First-principles data

With DD-r2SCANH, we obtain for beta-platinum dioxide (uniaxial ε_[001] = -4.5%, ε⊥ = 0) a computed Eg^dir of 1.887 eV.

Calculations on LiIrO2 [R-3m] with BEEF-vdW (remark: without LO-TO splitting) yield a highest phonon wavenumber at q = 0 (without LO–TO splitting) of 466 cm^-1.

With r2SCAN+SOC, we obtain for tetragonal Hf2Ge [I4/mcm, no. 140] (ε_biax = -1% in the (001) plane) a computed band gap of 0.0 eV. In experiments on unstrained Hf2Ge (I4/mcm), the band gap is 0 eV (metallic, no gap).

Calculations on orthorhombic Cr5Pt [Cmmm, no. 65] with AM05 (remark: doubtful: it includes the strain energy of another functional's geometry) yield a formation enthalpy of 0.1 eV per atom.

With HISS, we obtain for orthorhombic Sc3As2S [Immm, no. 71] (remark: without LO-TO splitting) a highest phonon wavenumber at q = 0 (without LO–TO splitting) of 286 cm^-1.

With revTPSS, we obtain for tetragonal MgSc3Ru2 [P4/mmm, no. 123] (remark: doubtful: it includes the strain energy of another functional's geometry) a formation enthalpy of -0.4 eV per atom.

Calculations on tetragonal ordered Ge0.25Si0.75 [P-4m2, no. 115] (under an applied pressure of 1 GPa) with revPBE0 yield a computed band gap of 1.6 eV.

Calculations on tetragonal ScPd2Si2 [I4/mmm, no. 139] with vdW-DF-C09 yield a mean atomic volume of 16 Å³ per atom.

With r²SCAN, we obtain for tetragonal Ti4AuCu [P4/mmm, no. 123] a ρλ along the c-axis of 32.57 10⁻¹⁶ Ω m².

Calculations on MgZnS2 [R3m] (-1.5% biaxial strain in the (0001) plane) with PET-OMat-S (machine-learned potential) yield an elastic strain energy of 3.600 meV/atom and a mean biaxial stress (tension positive) of -1.829 GPa.

With GGA-PBEsol, we obtain for tetragonal LaPdIn3 [I4mm, no. 107] a lowest optical-branch frequency at the BZ center (negative for an imaginary mode) of 41.61 cm^-1, a phonon-limited basal-plane resistivity at room temperature of 28.30 μΩ·cm, a 300 K lattice-scattering resistivity along c of 38.60 μΩ·cm, a λ of 0.555 and a conduction-electron mean free path at room temperature of 5.556 nm.

With GGA-PBEsol, we obtain for trigonal YScCTe [P-3m1, no. 164] a room-temperature resistivity of 56 μΩ·cm.

With MACE-MPA-0 (machine-learned potential), we obtain for galena (PbS) [Fm-3m] a mean atomic volume of 27 Å³ per atom. In experiments on PbS (Fm-3m), the volume is 26.15 Å³/atom (diffraction).

Calculations on cubic CaAgRhH6 [F-43m, no. 216] (+1.5% axial strain in the [001] direction) with r²SCAN yield a mean atomic volume of 10 Å³ per atom.

Calculations on monoclinic K2SnHfTe3Se [Pm, no. 6] with SevenNet-l3i5 (machine-learned potential) yield a S-wave velocity of the polycrystalline material of 1.520 km/s and a θD from elastic constants of 156.0 K.

Calculations on orthorhombic SmYO2Br2 [Imma, no. 74] (ε_biax = +1% in the (001) plane) with rVV10 yield an a of 5.590 Å, a b of 5.618 Å, a cell length c of 15.88 Å, a D_calc of 5.741 g/cc, a mean NN distance of 2.586 Å and a shortest Sm–X distance (X in the first shell) of 2.331 Å.